compound, symmetry, system, functional, remark, result, lab value
Pt5Nd, "P6/mmm, no. 191", uniaxial [0001] strain of +2%, DFT (PBE), -, lattice constant a 5.384 Å; lattice constant c 4.521 Å; density 16.38 g/cm³; mean distance to the nearest neighbour 2.779 Å; shortest distance from Nd to its first shell of neighbours 3.109 Å; longest distance from Nd to its first shell of neighbours 3.515 Å, "unstrained Pt5Nd (P6/mmm): a = 5.35, c = 4.39 Å (quoted from Pearson's handbooks)"
AlIn3Sb3As, "Pm, no. 6", uniaxial [010] strain of +3.6%, MACE-MPA-0 (machine-learned potential), -, volume 33 Å³ per atom, -
wurtzite ZnSe, -, -, rSCAN, doubtful: it includes the strain energy of another functional's geometry, energy relative to the zinc blende structure 4.88 meV/atom, -
wurtzite BeS, -, -, DFT (PBE), without LO-TO splitting, top optical phonon 595 cm⁻¹, -
ZnHgTe2, "P63mc, no. 186", -, hybrid DFT (HSE06), -, calculated band gap 0.5 eV, -
In2AsP, P3m1, +1% biaxial strain in the (0001) plane, DFT (r2SCAN), -, volume 27 Å³ per atom, -
Ni2Pt3CoFe2, "Pmmm, no. 47", -, DFT (PBEsol), -, net moment 1.3 μB per atom, -
Al6Se7, "P21/m, no. 11", -, DFT (r2SCAN), doubtful: it includes the strain energy of another functional's geometry, energy of formation -0.7 eV per atom, -
ZrHfCN, "P21/m, no. 11", -, DFT (PBEsol), -, shortest distance from N to its first shell of neighbours 2.272 Å; longest distance from N to its first shell of neighbours 2.329 Å, -
TaScCO, "P-6m2, no. 187", -, WC, doubtful: it includes the strain energy of another functional's geometry, energy of formation -1.6 eV per atom, -
GaInSe2, -, 2D sheet, HSE03, doubtful, electron affinity 3.9 eV, -
B12GeC2, Cm, +2.4% uniaxial strain along [001], rev-vdW-DF2, doubtful, mean electron mass 0.42 electron masses, -
Cs2Sn2Br3I3, Pmmm, -, DFT (LDA), without LO-TO splitting, top optical phonon 120 cm⁻¹, -
Al6WTa, "P4/mmm, no. 123", -, PET-OMat-S (machine-learned potential), without LO-TO splitting, top optical phonon 340 cm⁻¹, -
Bi2Sn2Ni3, "C2/m, no. 12", +0.75% biaxial strain parallel to (001), DFT (LDA), -, volume 19 Å³ per atom, -
MoWCr2N4, "P3m1, no. 156", -3.6% biaxial strain parallel to (0001), DFT (PBEsol), doubtful, calculated band gap 0.0 eV, -